With r2SCAN+U+rVV10, we obtain for CoCs₃IO₃ in P2₁/m a largest atom-resolved magnetic moment of 2.07 μB, a magnetisation μ0M of 0.00 T and a min(E_non-FM) − EFM of -24 meV per magnetic atom.
With r2SCANh, we obtain for NbO₆Rb₂Ta in R3m a computed smallest valence-to-conduction band separation at the same k-point of 3.77 eV, a density ρ of 6.71 g/cm3 and an energy above the convex hull of competing phases of 33 meV per atom.
Calculations on BaInZn in P6₃/mmc with r²SCAN yield a density ρ of 5.46 g/cm3, an energy above the convex hull of competing phases of 68 meV per atom, a cohesive energy Ec of 2.37 eV per atom and a density of states at the Fermi energy of 0.56 per eV per atom.
With r2SCAN+rVV10, we obtain for MgGaBiTe in Pmm2 a computed band gap Eg of 0.12 eV.
Calculations on FeNb₂PdSn₂ in I-42d with GGA-PBE yield a mean atomic volume of 19.1 Å3/atom.
In the lab, MnB4 (P21/c) shows a bulk modulus of 254 GPa (monoclinic, Peierls-distorted, synchrotron powder X-ray diffraction in diamond anvil cell). Calculations on manganese tetraboride (MnB₄) in P2₁/c with GGA-PBE yield a bulk modulus of 275 GPa.
Calculations on O₅S₂Sm₂Ti₂ in I4/mmm with r²SCAN yield a density ρ of 5.32 g/cm3 and an energy above the convex hull of competing phases of -41 meV per atom.
With rev-vdW-DF2, we obtain for caesium hexachlorotantalate (CsTaCl₆) in R-3 a mean atomic volume of 28.6 Å3/atom.
Calculations on BaGe₄Zn₄ in I4/m with r²SCAN yield a net spin moment of 0.00 μ_B/atom.
Calculations on BMnO₃ in R-3 (element: Mn) with PBEsol+U+V yield an average linear-response Hubbard U of 8.17 eV, an average metal–ligand intersite Hubbard V from linear response of 1.10 eV and a fraction of d character at the top of the valence band in PBEsol+U+V of 19 %.
Calculations on Ag₄MoO₅ in I-4 with r²SCAN yield a mean atomic volume of 16.7 Å3/atom.
With r²SCAN, we obtain for YZrO2N in P63cm a r2SCAN electronic dielectric constant of 5.06.
As measured, LaRh (Cmcm) has a formation enthalpy of -113 kJ/mol, or -0.584 eV/atom (298 K, high temperature calorimetry). Calculations on LaRh in P6₃/mmc with r²SCAN yield an E_form of -0.54 eV per atom.
With r2SCAN+U+rVV10, we obtain for Cl₅MoTl₃ in Aem2 an E_form of -1.10 eV per atom.
Calculations on OsC2O2Cl2 in C2/c with r2SCAN+rVV10 yield an E_form of -0.87 eV per atom.
With r2SCAN+U, we obtain for AgF₆NiRb in F-43m a net spin moment of 0.00 μ_B/atom.
In experiments on CoCsO2 (Cmce), the Néel temperature is 423.7 K (by muon-spin relaxation). With r2SCAN+U fit to orders, Monte Carlo, we obtain for CoCsO₂ in Pna2₁ (transition: Néel) a T_N from exchange constants fitted to spin-configuration energies of 681 K.
Calculations on LaLuSe₃ in Cmcm with GW (G0W0 from r2SCAN) yield a computed band gap Eg of 1.65 eV.
With r²SCAN, we obtain for full-Heusler Co₂MnSi a density ρ of 7.66 g/cm3, an energy above the convex hull of competing phases of -122 meV per atom, a cohesive energy Ec of 4.83 eV per atom and a density of states at the Fermi energy of 0.28 per eV per atom.
Measurements on Co(OH)2 (P-3m1) find a density of 3.81 g/cm³ (β, C6 type). With r²SCAN, we obtain for Co(OH)2 in P-3m1 a density ρ of 3.86 g/cm3, an energy above the convex hull of competing phases of 50 meV per atom and a cohesive energy Ec of 4.07 eV per atom.
Calculations on BeH₆MgNa₂ in P-1 with r²SCAN yield a density ρ of 1.23 g/cm3 and a cohesive energy Ec of 2.43 eV per atom.
With GGA-PBE, we obtain for LuRh4B4 in P42/nmc a net spin moment of 0.00 μ_B/atom.
With GGA-PBE, we obtain for ScUTe3 in Cmcm a density ρ of 7.40 g/cm3, an energy above the convex hull of competing phases of 8 meV per atom and a cohesive energy Ec of 4.46 eV per atom.
With r²SCAN, we obtain for AcClS in R-3m a mean atomic volume of 29.6 Å3/atom.